crystal  symmetry  case  theory  calculated band-gap energy [eV]  expt.
BiSO3F  P21/m  -  evGW@r2SCAN  5.84  -
SrCa3Ge4  Cm  -  HSE12s  0.00  -
SnSiGe2  No. 25  at 1.5 GPa  HSE06  0.22  -
PdO2F  No. 20  -  PBEsol+DMFT  0.00  -
Cd2Hg3STe4  No. 8  -2.4% uniaxial strain along [010], other dimensions held  HSE06  0.35  -
K6Au2IBr3  No. 5  -  HSE06  3.86  -
TaMoCN  No. 31  on the lattice of TaNbCN  optB88-vdW  0.00  -
BaSiCl6  No. 225  -  HSE06  4.34  -
K2PdH6  No. 225  -  MS1  4.05  -
AlNbO4  No. 216  on the lattice of AlVO4  HSE06  6.70  -
ilmenite-type ZnSnO3  R-3  -  HSE06  3.42  optical gap = 3.7 eV (at an unstated temperature, by optical absorption)
SnSi4Ge5  Imm2  -  HISS  0.96  -
Ba2Y2AgAuSe2Te4  No. 38  -  HSE06  1.31  -
Zn2SiO4-II  -  -  r²SCAN  3.40  Zn2SiO4 (willemite, R-3): band gap = 5.4 eV
Sr2Ru4Si2AsP  No. 38  -3% uniaxial strain along [010], other dimensions held  AM05  0.00  -
Pt2Ge  No. 139  -  TASK  0.00  -
YC8  No. 191  -  HSE06  0.00  -
ScAlIn  F-43m  -  WC  0.00  -
RuRh2Al3  No. 123  -  MS-PBEl  0.00  -
W4Cu  No. 139  -  BEEF-vdW  0.00  -
gamma-Ge3N4  Fd-3m  -1% uniaxial strain along [001]  evGW0@PBEsol  3.20  -
CaTlO6Br  No. 149  on the lattice of CaTlO6I  HSE06  2.17  -
PtCoNi2Si2  No. 99  on the lattice of PtPdNi2Si2  HSE06  0.00  -
SnSi3  No. 44  +1.6% uniaxial strain along [001]  r²SCAN  0.29  -
Ti4Cr4CN3  No. 107  -  r²SCAN  0.00  -
ScCuAg2  No. 99  -  PBEsol  0.00  -
MgLa2TlN  No. 123  -  HISS  0.00  -
cuprite Cu2O  -  +4.5% shear strain between [110] and [001]  r²SCAN  0.75  unstrained Cu2O (Pn-3m): band gap = 2.1 eV (direct)
Rb2AuAgSe2  C2/m  -  r²SCAN  1.94  -
Al3As2Sb  No. 119  -1.5% biaxial strain in the (001) plane  HSE06  1.66  -
GaBNP  No. 26  -1.2% uniaxial strain along [100]  HSE06  1.32  -
wurtzite CdS  P63mc  +2% uniaxial strain along [0001]  r2SCAN+D3(BJ)-ATM  1.59  unstrained CdS (P63mc): band gap = 2.42 eV